AlGaP2 (P-4m2, #115)
functional: PBE
volume per atom: 21.2 Å³ per atom

Zn3CdO4 (Cm, #8), -1% strain applied along the [100] axis
functional: PET-OMAD-S+D3(BJ) (machine-learned potential)
energy relative to the unstrained structure: 0.308 meV per atom
σ (uniaxial, tension positive): -0.791 GPa

ScB5N6 (P3m1), on the lattice of AlB5N6
functional: r2SCAN+D3(BJ)
average nearest-neighbor distance ⟨d_NN⟩: 1.543 angstrom
mean distance between the scandium site and the 3 closest atoms: 1.883 angstrom

Sn3SSe5 (R3, #146), +1.5% isotropic strain within the (0001) plane
functional: PBE+D3(BJ)
lattice parameter a: 6.701 angstrom
unit-cell edge length c: 17.62 angstrom
ρ_calc: 5.694 g cm⁻³
average nearest-neighbor distance ⟨d_NN⟩: 2.686 angstrom
shortest Sn nearest-neighbour distance: 2.625 angstrom
maximum distance from Sn to its first-shell neighbors: 2.752 angstrom

Fe6Co (C2/m)
functional: EAM (force field)
volume per atom: 11.6 Å³ per atom

RuRe (P3m1, #156)
functional: RPBE
remark: doubtful: it includes the strain energy of another functional's geometry
enthalpy of formation: -0.03 eV/atom

spinel cadmium indium oxide (Fd-3m, #227)
functional: PBE
bulk modulus B_0: 127 GPa

Cr2ZrHf2N5 (I4/mmm, #139)
functional: WC
mean density of states in a window of roughly ±0.2 eV centred on E_F: 0.391 states/eV per atom
spin polarization near the Fermi level: 24.32 %
maximum spin magnetic moment on a single atom: 2.230 μ_B

Hf2ScKO6 (Amm2, #38), at p = 2.5 GPa
functional: r2SCAN
lattice parameter a: 8.107 angstrom
unit-cell parameter b: 5.633 angstrom
unit-cell edge length c: 5.873 angstrom
ρ_calc: 6.650 g cm⁻³
average nearest-neighbor distance ⟨d_NN⟩: 2.079 angstrom
shortest Sc nearest-neighbour distance: 1.972 angstrom

Mo2STe3 (P-3m1, #164), -2.25% (0001) biaxial strain, out-of-plane dimension fixed
functional: rev-vdW-DF2
energy relative to the unstrained structure: 13.97 meV per atom
average in-plane stress (tensile positive): -4.313 GPa

PdPtSi2 (Pmn21, #31)
functional: MACE-MPA-0 (machine-learned potential)
volume per atom: 15.0 Å³ per atom

HfZrCrN3 (P3m1)
functional: MACE-MPA-0 (machine-learned potential)
bulk modulus B_0: 231 GPa

Hg2STe (R3m, #160)
functional: LDA
lowest zone-center optical phonon frequency (negative if imaginary): 18.08 cm-1

Si3C2Ge (P3m1)
functional: PBEsol
lattice parameter a: 3.209 angstrom
unit-cell edge length c: 8.681 angstrom
ρ_calc: 3.881 g cm⁻³
average nearest-neighbor distance ⟨d_NN⟩: 1.970 angstrom

NiAsO3 (R3c, #161)
functional: PBEsol
remark: not the ground state
mean density of states in a window of roughly ±0.4 eV centred on E_F: 0.331 states/eV per atom
spin polarization near the Fermi level: -8.50 %
maximum spin magnetic moment on a single atom: 1.451 μ_B

stannic selenide (SnSe2), two-dimensional crystal, in-plane strain: +1.2%, biaxial
functional: PBE
remark: without LO-TO splitting
highest optical phonon frequency at Γ: 244 cm-1

perovskite-type rubidium niobate (Amm2, #38), +1.2% strain applied along the [001] axis
functional: LDA
theoretical minimum direct band gap: 3.054 eV

GeSi3O8 (Immm), -3% uniaxial strain along [010]
functional: HSE06
theoretical band gap: 6.07 eV

Mg3PAs (Pmm2)
functional: r2SCAN
remark: without LO-TO splitting
highest optical phonon frequency at Γ: 377 cm-1

Ru2Ta4C3N3 (P-62m, #189), -3% isotropic strain within the (10-10) plane
functional: PBEsol
mean density of states in a window of roughly ±0.4 eV centred on E_F: 0.509 states/eV per atom
energy relative to the unstrained structure: 44.34 meV per atom
average in-plane stress (tensile positive): -23.24 GPa

Hg10NiSm3 (Pmmm, #47)
functional: PBE
enthalpy of formation: -0.17 eV/atom

Ca2H3PO6 (P-62m, #189)
functional: r2SCAN
volume per atom: 10.4 Å³ per atom

ZrVS4, sheet
functional: PBEsol
average nearest-neighbor distance ⟨d_NN⟩: 2.408 angstrom
vertical distance between the top and bottom atoms: 2.983 angstrom
lattice parameter a: 3.408 angstrom
unit-cell parameter b: 5.915 angstrom
mean distance between the zirconium site and the 6 closest atoms: 2.518 angstrom

FeNi (R-3m, #166)
functional: r2SCAN
mean density of states in a window of roughly ±0.2 eV centred on E_F: 0.926 states/eV per atom
average Fermi velocity: 3.628 10⁵ m/s
spin polarization near the Fermi level: -70.16 %
maximum spin magnetic moment on a single atom: 2.854 μ_B
measured: FeNi (alloy, Fm-3m): ordered moment 2.6 μB (for Fe, neutron diffuse scattering)

Nb2S5 (I4/mmm, #139), at p = 2 GPa
functional: PBEsol
lattice parameter a: 6.418 angstrom
unit-cell edge length c: 10.99 angstrom
ρ_calc: 2.538 g cm⁻³
average nearest-neighbor distance ⟨d_NN⟩: 2.288 angstrom
shortest S nearest-neighbour distance: 2.238 angstrom
maximum distance from S to its first-shell neighbors: 2.326 angstrom

manganese monoantimonide (MnSb) (P63/mmc, #194)
functional: PBEsol
ρ_calc: 7.695 g cm⁻³
average nearest-neighbor distance ⟨d_NN⟩: 2.689 angstrom
lattice parameter a: 4.004 angstrom
unit-cell edge length c: 5.492 angstrom
mean distance between the manganese site and the 8 closest atoms: 2.703 angstrom
measured: density 6.9 g/cm³ (hexagonal, 298 K), a = 4.14 Å (hexagonal, X-ray diffraction)

Sn7Si (P3m1, #156)
functional: GFN1-xTB (tight binding)
bulk modulus B_0: 58 GPa

yttrium orthoniobate (YNbO4) (P-4m2, #115)
functional: PBEsol
lattice parameter a: 3.548 angstrom
unit-cell edge length c: 5.337 angstrom
ρ_calc: 6.074 g cm⁻³
average nearest-neighbor distance ⟨d_NN⟩: 2.083 angstrom
measured: YNbO4 (β-fergusonite, C2/c): density 5.57 g/cm³ (calculated from cell)

AlTi2O4 (Fd-3m, #227), at p = 12 GPa
functional: PBE
mean density of states in a window of roughly ±0.4 eV centred on E_F: 0.460 states/eV per atom

pyrite-type CdS2
functional: LDA
theoretical minimum direct band gap: 1.268 eV

Sn4NbSc (I422, #97)
functional: revTPSS
mean density of states in a window of roughly ±0.2 eV centred on E_F: 0.703 states/eV per atom

L12 Pb3La, +2% isotropic strain within the (001) plane
functional: LDA
volume per atom: 28.7 Å³ per atom
measured: unstrained Pb3La (Pm-3m): volume 29.52 Å³/atom (diffraction)